Simulation summary

| Compound | Space group | Case | measured | Method | Remark | Result |
|---|---|---|---|---|---|---|
| Hf4Te23 | C2/m | - | - | r2SCAN+D4 | - | crystal density 6.33 g/cm³; formation energy with respect to competing phases 36 meV per atom; DOS at the Fermi level 0.19 per eV per atom |
| Mn2Ni3Ga | C2/m | - | - | r2SCAN | - | V/N 12.2 Å^3/atom |
| Cr2MoO6 | P321 | - | - | r2SCAN+U | - | modulus of rigidity (G) 111 GPa; modulus of elasticity in tension 282 GPa |
| ZrZnGa2 | P4/mmm | (212) surface | - | r2SCAN | - | surface energy γ 1.48 J m-2 |
| ordered RhGa0.5Al0.5 | Fm-3m | (1 1 0)-oriented surface | - | r2SCAN | - | vacuum work function 4.93 eV |
| Pt3AgSn4 | P-3m1 | (01-11)-oriented surface | - | r2SCAN | - | surface energy γ 0.86 J m-2 |
| Ba2Cu2ThSe5 | C2/m | - | - | HSE06 | - | magnetic moment 0.00 Bohr magnetons per atom |
| GdSn22NbO48 | Cmm2 | - | - | r2SCAN | - | V/N 12.2 Å^3/atom |
| In16Mo8O47Se | Pm | - | - | r2SCANh | - | magnetic moment 0.00 Bohr magnetons per atom |
| ScVO4 | Cmcm | (0 1 0)-oriented surface | - | HSE06, as a correction to r2SCAN+rVV10 | about 0.7 eV less on a face of like energy | HSE06 depth of the valence band maximum below the vacuum level 9.66 eV; hybrid-functional (HSE06) electron affinity at the most stable facet 5.03 eV |
| W4As3S8 | P-3 | - | - | r2SCAN | - | calculated lowest direct bandgap 1.69 eV; calculated band gap in the presence of spin-orbit coupling 1.22 eV |
| Sn9Te8 | P4/m | - | - | r2SCAN+rVV10 | - | K0 25 GPa |
| LiBeVO4 | I-4 | - | - | r2SCAN | - | modulus of rigidity (G) 43 GPa; modulus of elasticity in tension 104 GPa |
| CuAlTe2 | Pmc21 | - | - | a search for surface states (r2SCAN) | - | calculated energy range of the band gap covered by surface states 0.00 eV; calculated energy by which filled surface states extend into the bandgap 0.00 eV; calculated extent of unoccupied surface states into the band gap 0.00 eV |
| ScPd4In3 | Im-3m | - | - | r2SCAN | - | E_f -0.68 eV per atom |
| K2Zn(N3)N | P4/mmm | - | - | r2SCAN+rVV10 | - | magnetic moment 0.00 Bohr magnetons per atom |
| Al2Ta3Si2S12 | P-62m | - | - | r2SCAN | the magnetic order is undecided | largest atom-resolved magnetic moment 0.32 μB; magnetic polarization J 0.06 T; magnitude of the spin polarisation P at the Fermi energy 65 %; FM stabilisation energy against the most favourable competing order 0.0 meV per magnetic atom |
| BiMgSbO6 | P321 | - | - | HSE06 | - | calculated band gap Eg 1.86 eV |
| Ti2In2N | P-3m1 | - | - | r2SCAN | - | crystal density 6.96 g/cm³; cohesive energy (E_coh) 4.63 eV per atom; DOS at the Fermi level 0.896 per eV per atom |
| galena (PbS) | - | - | band gap = 0.41 eV (powder, diffuse reflectance) | r2SCAN+rVV10 | - | calculated band gap Eg 0.58 eV |
| MoAs23Te12Se24 | P1 | - | - | r2SCAN+rVV10 | - | crystal density 5.59 g/cm³; formation energy with respect to competing phases 21 meV per atom; cohesive energy (E_coh) 2.96 eV per atom |
| Rb2HgCd2Te4 | Ibam | (011) surface | - | r2SCAN+rVV10 | - | surface energy γ 0.30 J m-2 |
| LuAl26B54 | P6/mmm | - | - | PBEsol | - | E_f -0.09 eV per atom |
| Y3AgSiSe7 | P63 | - | - | r2SCAN+rVV10 | - | closest approach in energy of the next band to the lowest conduction band in the vicinity of the CBM 0.40 eV; m*e along the lightest axis 0.72 m₀; effective electron mass mn* in the direction of largest mass 1.06 m₀; magnitude of the exchange splitting of the conduction band edge 0.00 eV; vertical energy gap from the conduction band edge to the next band up 0.67 eV; minimum splitting between the top two valence bands near the VBM 0.00 eV |
| CdBe2Se3 | Fdd2 | (0 1 0)-oriented surface | - | r2SCAN | - | surface energy γ 0.40 J m-2 |
| ordered NiGe0.25Si0.75 | P21/m | (0 1 2)-oriented surface, slab: large | - | RPBE | - | adsorption energy of H2O calculated with the RPBE functional -0.18 eV; adsorption energy of NH3 calculated with the RPBE functional -0.71 eV; ΔE_H2O* − ΔE_NH3* calculated with RPBE 0.53 eV |
| PrZnAsO | P4/nmm | - | - | r2SCAN | - | crystal density 6.57 g/cm³; formation energy with respect to competing phases -100 meV per atom |
| KRhGa2 | P4/nmm | - | - | HSE06 | - | calculated band gap Eg 0.00 eV |
| ordered Hf0.25Zr0.75FeGe0.5Si0.5 | Pmm2 | - | - | r2SCAN | - | crystal density 7.64 g/cm³; formation energy with respect to competing phases 13 meV per atom; cohesive energy (E_coh) 5.57 eV per atom; DOS at the Fermi level 0.53 per eV per atom |
| orthorhombic Bi2Se3 | Pnma | - | volume = 28.11 Å³/atom (diffraction) | optB88-vdW | - | V/N 29.1 Å^3/atom |
| W2P | P21/m | - | - | r2SCAN | - | V/N 14.8 Å^3/atom |
| ZnNb5S12 | P2/c | - | - | r2SCAN+rVV10 | - | largest atom-resolved magnetic moment 0.25 μB; magnetic polarization J 0.00 T; FM stabilisation energy against the most favourable competing order -7 meV per magnetic atom |